DFT results

| Formula | Symmetry | Case | Method | Remark | Mean atomic volume [Å³/atom] | expt. |
|---|---|---|---|---|---|---|
| wolframite-type MgWO4 | P2/c | -1.5% uniaxial strain along [010] | DFT-HSE06 | - | 10.9 | unstrained MgWO4 (P2/c): volume = 10.98 Å³/atom (diffraction) |
| Ga3Al4P6As | No. 160 | under biaxial strain of +2.4% in the (0001) plane | DFT-PBEsol | - | 21.4 | - |
| In2Al2NAs3 | No. 25 | +2% uniaxial deformation along [001] | GFN1-xTB (tight binding) | doubtful: it relaxed to a cell whose proportions differ from the given one's by over 8% | 20.5 | - |
| Ba5Ga5Si | P-6m2 | - | DFT-PBEsol | - | 29.1 | - |
| Sr2ZrIrO6 | No. 12 | - | SevenNet-l3i5 (machine-learned potential) | - | 13.5 | - |
| K2NaTa3O9 | No. 164 | - | DFT-PBEsol | - | 12.6 | - |
| CsRbLiSb | No. 11 | - | DFT-PBEsol | - | 39.8 | - |
| Heusler VFe2Al | - | - | DFT-r2SCAN | - | 11.3 | - |
| CaMgPd2Si2 | No. 164 | +0.5% uniaxial deformation along [11-20] | PET-OMAD-S (machine-learned potential) | - | 17.8 | - |
| Nb3MoC2N2 | P3m1 | - | DFT-r2SCAN | - | 10.7 | - |
| Y2OsPt3Si4 | No. 115 | under biaxial strain of -1.2% in the (001) plane | PET-OMat-S (machine-learned potential) | - | 17.0 | - |
| In4GaAlAs6 | No. 8 | under biaxial strain of -1.6% in the (001) plane | DFT-PBEsol | - | 25.8 | - |
| HfSiO4 | No. 47 | - | DFT-PBEsol | - | 10.3 | HfSiO4 (I41/amd): volume = 10.73 Å³/atom (diffraction) |
| TiAl3Cu12 | No. 42 | -0.5% uniaxial deformation along [100] | DFT-r2SCAN | - | 12.2 | - |
| NbCo4Ge3 | No. 139 | - | DFT-r2SCAN | doubtful: it relaxed to a cell whose proportions differ from the given one's by over 8% | 12.7 | - |
| ordered YNi4Si0.5Ge0.5 | No. 71 | - | DFT-r2SCAN | - | 13.5 | - |
| SrCd2As2 | No. 164 | +1.6% uniaxial deformation along [0001] | TPSS | - | 26.4 | - |
| CaLaSe2 | P4/mmm | +0.75% biaxial strain in the (001) plane | DFT-r2SCAN | - | 27.8 | - |
| ordered Sn2.5Si1.5Pb | No. 44 | - | vdW-DF2 | - | 35.4 | - |
| TlAlPAs | No. 25 | - | MACE-MPA-0 (machine-learned potential) | - | 25.4 | - |
| Ga2Al4N3As3 | P3m1 | - | DFT-PBEsol | - | 16.2 | - |
| ZnAl2O4 spinel | Fd-3m | -1% uniaxial strain along [110] | PET-OMat-S (machine-learned potential) | - | 9.7 | unstrained ZnAl2O4 (Fd-3m): volume = 9.46 Å³/atom (diffraction) |
| TiTeSe4O12 | No. 2 | - | DFT-r2SCAN | - | 15.1 | - |
| Ti4CoCu | P4/mmm | +0.5% biaxial strain in the (110) plane | EAM (force field) | doubtful: it relaxed to a cell whose proportions differ from the given one's by over 8% | 15.7 | - |